Calculations on CF5NS2 (space group P-1, No. 2) (at 3 GPa) with r2SCAN+D3(BJ) yield an atomic volume of 12.4 Å^3/atom. Measurements on CF5NS2 (P-1) at ambient pressure find a volume of 15.72 Å³/atom (diffraction).
With SevenNet-0 (machine-learned potential), we obtain for intermetallic Y3Ni2AuAl3 (space group P-62m, No. 189) a stiffness matrix element C44 of 28.61 GPa, a Poisson's ratio (Voigt–Reuss–Hill average) of 0.391, a polycrystalline longitudinal sound velocity of 4.246 km/s, a polycrystalline transverse sound velocity of 1.800 km/s and an elastic-constant Debye temperature TD of 226.3 K.
With HSE06, we obtain for GeSi7C2 (space group Imm2, No. 44) (at 6 GPa) a computed E_gap of 0.00 eV.
Calculations on intermetallic Fe7Al2 (space group P-3m1, No. 164) (at 5 GPa) with PBEsol yield an atomic volume of 11.0 Å^3/atom.
Calculations on potassium molybdenum bromide (KMoBr6) (space group R-3m, No. 166) with PBEsol yield a largest single-site spin moment (m_max) of 0.880 μ_B.
Calculations on zirconium tantalum platinum germanide (ZrTa3Pt2Ge4) (space group Cm, No. 8) (+1% uniaxial strain along [001], other dimensions held) with r2SCAN yield a DOS near EF (about ±0.2 eV) of 0.345 states/eV per atom, a total energy per atom referenced to zero strain of 1.250 meV atom⁻¹ and an axial stress under uniaxial loading (tensile positive) of 2.418 GPa.
Calculations on intermetallic Co2Pd2Cu (space group I4mm, No. 107) with EAM (force field) yield a wavenumber of the lowest-lying optical phonon at the Brillouin zone centre (negative if imaginary) of 94.45 cm-1.
Calculations on intermetallic CdScAu (space group P-62m, No. 189) (on the lattice of MgScAu) with HSE06 yield a DOS near EF (about ±0.2 eV) of 0.617 states/eV per atom.
With PBE0, we obtain for Yb4As2O (space group I4/mmm, No. 139) (remark: 4f levels left out) a computed smallest direct gap of 2.474 eV and a median energy of optical transitions of 5.751 eV.
Calculations on NaBSe2 (space group I-42d, No. 122) (on the lattice of AgBSe2) with PBEsol yield a stiffness matrix element C11 of 122.9 GPa, a stiffness matrix element C12 of 80.07 GPa, a stiffness matrix element C13 of 65.20 GPa, a stiffness matrix element C33 of 69.02 GPa and a stiffness matrix element C44 of -3.82 GPa.
With PBEsol, we obtain for intermetallic SrNiIn (space group Pnma, No. 62) a DOS near EF (about ±0.4 eV) of 0.648 states/eV per atom, a Voigt–Reuss–Hill shear modulus of 23.21 GPa, an E_VRH of 61.25 GPa, a Poisson's ratio (Voigt–Reuss–Hill average) of 0.319, a polycrystalline longitudinal sound velocity of 3.680 km/s and a polycrystalline transverse sound velocity of 1.896 km/s.
Calculations on Rb3Cl2Br (space group P-3m1, No. 164) with PBEsol+D3 yield an atomic volume of 36.8 Å^3/atom.
With HSE06, we obtain for intermetallic Pd3Co7 (space group C2/m, No. 12) a DOS near EF (about ±0.2 eV) of 0.270 states/eV per atom, a spin polarisation in the vicinity of the Fermi level of -17.74 % and a largest single-site spin moment (m_max) of 2.224 μ_B.
With PBEsol, we obtain for intermetallic Nb6Fe7 (space group R-3m, No. 166) a net magnetic moment μ of 0.55 μB per atom.
Calculations on lead lanthanum nitride (PbLaN) (space group P4/nmm, No. 129) with vdW-DF3-opt1 yield an atomic volume of 25.1 Å^3/atom.
With PBEsol, we obtain for PbSiO3 (space group Pm-3m, No. 221) a formation enthalpy of -1.95 eV atom⁻¹. Experimentally, PbSiO3 (phase not stated) has a formation enthalpy of -1145.7 kJ/mol (298 K).